Calculations on Cu2ZnGeTe4 in I-4 with HSE06 with spin-orbit coupling yield an excess of the least direct gap over the band gap by HSE06 with spin-orbit coupling of 0.19 eV and a narrowing of HSE06's band gap by spin-orbit coupling of 0.22 eV.
With vdW-DF-cx, we obtain for MgAl2H8 in C2 (NM calculation) an energy of formation of -0.04 eV per atom. Experiment gives MgAl2H8 (P-3m1) a formation enthalpy of -70.6 kJ/mol (powder, 298.15 K, calorimetry).
Calculations on Eu3HF5 in Amm2 with r2SCAN meta-GGA yield an energy of formation of -3.51 eV per atom.
Calculations on Ba3Cd2O3S2 in R3m with r2SCAN meta-GGA yield an energy of formation of -2.05 eV per atom.